Simulation summary

Compound & Space group & System & measured & Theory & Remark & Result \\
\hline
PbFCl-type BaHCl & - & neutral vacant chlorine site, pure-element reservoirs, 24-atom supercell & - & PBEsol & - & formation energy E$_{f}$ 4.4 eV \\
SnTe & #166 & atomically thin sheet, 1L & SnTe (ferroelectric distorted rock salt, 1 unit cell thick, Fm-3m): band gap 1.5 eV (few layers, film, 0.63 nm, (001) face, 4.7 K, scanning tunneling spectroscopy) & PBEsol & - & computed electronic band gap 0.5 eV \\
GeSi$_{9}$C$_{2}$ & #156 & - & - & GFN1-xTB (tight binding) & - & single-crystal elastic constant C33 213.2 GPa; single-crystal elastic constant C44 35.61 GPa \\
ZnSiSb2 & R3m & (11-20) surface, 8.6 Å film & - & PBEsol & doubtful: it includes the strain energy of another functional's geometry & γ$_{surf}$ 0.5 J m⁻² \\